chalcopyrite CuGaSe2 (space group I-42d, no. 122) was studied in DFT-r2SCAN, where its lattice parameter a equals 5.611 angstrom, its c-axis length equals 11.10 angstrom, its density equals 5.537 g/cm³, its mean nearest-neighbour (NN) spacing equals 2.415 angstrom and its minimum interatomic distance equals 2.409 angstrom. In experiments on it, a = 5.618, c = 11.01 Å (chalcopyrite, 298 K) and the density is 5.56 g/cm³ (chalcopyrite).
A (11-20) thin film of B2NP (thickness ≈ 7 Å, indices referred to the ordered cell) was studied in DFT-PBEsol, where its lattice parameter a equals 5.010 angstrom, its length of lattice vector b equals 5.089 angstrom, its mean nearest-neighbour (NN) spacing equals 1.631 angstrom and its thickness between the outermost atoms equals 6.609 angstrom.
SrIn2Al2 (space group Imm2, no. 44) was studied in DFT-PBE, where its lattice parameter a equals 4.629 angstrom, its length of lattice vector b equals 4.787 angstrom, its c-axis length equals 11.68 angstrom, its density equals 4.763 g/cm³, its mean nearest-neighbour (NN) spacing equals 2.901 angstrom and its minimum interatomic distance equals 2.692 angstrom.
SrCu2N2 (space group P2/m) was studied in DFT-PBEsol, where its lattice parameter a equals 4.050 angstrom, its length of lattice vector b equals 3.301 angstrom, its c-axis length equals 5.379 angstrom, its density equals 5.930 g/cm³, its mean nearest-neighbour (NN) spacing equals 2.026 angstrom and its conventional unit-cell parameter β equals 109.1 degrees.
Within r²SCAN+D3(BJ), portlandite (CaH2O2) is found to have a lattice parameter a of 3.572 angstrom, a c-axis length of 4.747 angstrom, a density of 2.346 g/cm³, a mean nearest-neighbour (NN) spacing of 1.245 angstrom and an average interlayer spacing of 4.747 angstrom. In the lab, CaH2O2 (P-3m1) shows a = 3.6, c = 4.9 Å (CdI2 type) and a density of 2.3 g/cm³ (portlandite).
The Ga_Co defect in Fe2Co2PtNi3 (space group P4mm, no. 99) (site fraction 1/8) was studied in DFT-PBE, where its lattice parameter a equals 3.636 angstrom, its c-axis length equals 7.202 angstrom, its doped-site bond distance d_avg, averaged over the 12 nearest neighbours equals 2.596 angstrom and its relative change in mean atomic volume equals 0.813 %.
The Ti_Fe defect in bcc Fe (space group Im-3m, no. 229) (site fraction 1/32) was studied in DFT-PBE (remark: doubtful), where its lattice parameter a equals 2.841 angstrom, its doped-site bond distance d_avg, averaged over the 8 nearest neighbours equals 2.496 angstrom and its relative change in mean atomic volume equals 1.226 %.
HfGe2TiO8 (space group Pmm2, no. 25) was studied in PBE+D3(BJ), where its lattice parameter a equals 3.069 angstrom, its length of lattice vector b equals 3.681 angstrom and its c-axis length equals 11.88 angstrom.
Within DFT-PBEsol, the Mn_Mo defect in NbMoN2 (space group P-3m1, no. 164) (site fraction 1/8) is found to have a lattice parameter a of 2.926 angstrom, a c-axis length of 10.91 angstrom, a doped-site bond distance d_avg, averaged over the 6 nearest neighbours of 2.207 angstrom and a relative change in mean atomic volume of -0.304 %.
Within DFT-PBE, the P_Si defect in Si4Ge3C (space group P-43m, no. 215) (site fraction 1/16) is found to have a lattice parameter a of 5.308 angstrom, a mean nearest-neighbor distance dNN of the dopant site of 2.291 angstrom and a relative change in mean atomic volume of 1.337 %.
The S_N defect (site 1 of 2) in Li16Nb2N8O (space group R-3, no. 148) (site fraction 1/8) was studied in DFT-PBE, where its lattice parameter a equals 6.066 angstrom, its c-axis length equals 26.63 angstrom, its doped-site bond distance d_avg, averaged over the 8 nearest neighbours equals 2.367 angstrom and its relative change in mean atomic volume equals 7.939 %.
Within DFT-PBE, the Pd_Ir defect in Ir (site fraction 1/27) is found to have a lattice parameter a of 3.874 angstrom, a doped-site bond distance d_avg, averaged over the 12 nearest neighbours of 2.761 angstrom and a relative change in mean atomic volume of 0.152 %.
Within DFT-r2SCAN, PbFCl-type SrFBr is found to have a lattice parameter a of 4.225 angstrom, a c-axis length of 7.387 angstrom, a density of 4.698 g/cm³, a mean nearest-neighbour (NN) spacing of 2.752 angstrom and a minimum interatomic distance of 2.514 angstrom. In experiments on it, a = 4.218, c = 7.337 Å.
Within DFT-PBE, Ti2CSn MAX phase is found to have a lattice parameter a of 3.177 angstrom, a c-axis length of 13.79 angstrom, a density of 6.239 g/cm³, a mean nearest-neighbour (NN) spacing of 2.351 angstrom and a minimum interatomic distance of 2.144 angstrom. Experimentally, it has a = 3.163, c = 13.679 Å (211 MAX phase) and a density of 6.4 g/cm³ (theoretical density from lattice parameters).
Ca2Ge (space group Pnma) was studied in DFT-r2SCAN, where its lattice parameter a equals 7.657 angstrom, its length of lattice vector b equals 4.840 angstrom and its c-axis length equals 9.022 angstrom. As measured, it has a = 7.734, b = 4.834, c = 9.069 Å (diffraction, on the paper's own axes).
Within DFT-PBE, Sn substituting for Ga in Cu2InGaO4 (space group P-3m1) (1 in 4) is found to have a lattice parameter a of 3.245 angstrom, a c-axis length of 11.71 angstrom and a doped-site bond distance d_avg, averaged over the 6 nearest neighbours of 2.178 angstrom.